Computed values

InScO<sub>3</sub> (space group R3c), at 15 GPa | GGA-PBEsol | conduction-band effective mass: 0.41 m0
AlBAs<sub>2</sub> (space group P-6m2) | LDA | ΔE<sub>f</sub>: 0.2 eV/atom
Ba<sub>2</sub>Sn<sub>3</sub> (space group Immm) | MACE-MPA-0 (machine-learned potential) | ΔE<sub>f</sub>: -0.6 eV/atom
Na<sub>2</sub>LiAlH<sub>6</sub> (space group Fm-3m), +2% uniaxial strain along [110] | GGA-PBEsol | elastic strain energy: 0.730 meV atom⁻¹ | axial stress under uniaxial loading (tensile positive): 1.367 GPa
BC8 Sn | GGA-PBEsol | average volume per atom: 31 Å³/atom; vs observed: Sn (I41/amd): volume 27.05 Å³/atom (diffraction)
Sc<sub>2</sub>InAl<sub>2</sub>N<sub>5</sub> (space group R3m), R3m order with 25% unlike pairs | GGA-PBEsol | density: 5.286 g/cm³ | mean nearest-neighbour (NN) spacing: 2.147 angstrom
HfZrSe<sub>4</sub> (space group P2<sub>1</sub>/m) | vdW-DF-cx | average volume per atom: 23 Å³/atom
AlCu<sub>2</sub>InO<sub>4</sub> (space group P-3m1), -1.6% biaxial strain in the (0001) plane | GGA-PBEsol | average volume per atom: 12 Å³/atom
rutile NbO<sub>2</sub> | GGA-PBE | average volume per atom: 12 Å³/atom; vs observed: NbO2 (I41/a): volume 11.72 Å³/atom (diffraction)
Eu<sub>4</sub>Rh<sub>7</sub>Pb<sub>6</sub> (space group Im-3m) | PBE+U | cell parameter a: 9.147 angstrom
WSeTe, ultrathin sheet, +1% uniaxial strain along a shortest lattice vector, other dimensions held | GGA-PBEsol | calculated E<sub>gap</sub>: 1.4 eV
W<sub>4</sub>Se<sub>3</sub>Te<sub>5</sub> (space group Pm) | PBE+D3(BJ) | average volume per atom: 23 Å³/atom
Zr<sub>2</sub>MnCoSe<sub>2</sub> (space group R3m), -3% biaxial strain in the (0001) plane, other dimensions held | LDA | density of states within about 0.2 eV of the Fermi energy: 0.026 states/eV per atom
GaSbBr<sub>6</sub>, ultrathin sheet, +6% biaxial strain in its plane | AM05 | electron affinity: 4.4 eV
Sr2ZrSnO6 (space group Amm2) | rigid-ion Morse (force field) (remark: doubtful; without LO-TO splitting) | top zone-centre optical mode: 918 cm^-1
10H-SiC (space group P3m1), +1% uniaxial strain along [1-100] | GLLB-SC | conduction-band effective mass: 0.48 m0; vs observed: unstrained SiC (alpha, wurtzite, P63mc): electron mass 0.6 m_e (300 K)